Simulation summary

FeSi-type RuSi was studied in DFT (r2SCAN), where its theoretical band gap equals 0.30 eV. Experiment gives RuSi (P213) a band gap of 0.26 eV (electrical transport).
LiSbO3 in R3c was studied in hybrid DFT (HSE06), where its theoretical band gap equals 3.78 eV.
HgPtO2 in C2/m was studied in hybrid DFT (HSE06), where its theoretical band gap equals 1.93 eV.
Within r2SCAN+rVV10, MnCrTe2 in P42/mmc is found to have a theoretical band gap of 1.24 eV.
Within hybrid DFT (HSE06), Sb4O5 in I-4m2 is found to have a theoretical band gap of 2.97 eV.
Within r2SCAN+rVV10, Cs2PoSe3 in Cm is found to have a theoretical band gap of 1.81 eV.
Nb3GaB4 in P-6m2 was studied in DFT (r2SCAN), where its theoretical band gap equals 0.00 eV.
ZnMoO2Br4 in C2 was studied in r2SCAN+D4, where its theoretical band gap equals 1.79 eV.
Li2ZnGeO4 in Pmn2_1 was studied in r2SCAN+rVV10, where its theoretical band gap equals 3.80 eV.
Within r2SCAN+rVV10, InSiHSe4 in P2_1 is found to have a theoretical band gap of 1.89 eV.
Within r2SCAN+U, MnFeF4 in P-4m2 is found to have a theoretical band gap of 3.03 eV.
Within DFT (r2SCAN), MoP3 in P21/m is found to have a theoretical band gap of 0.00 eV.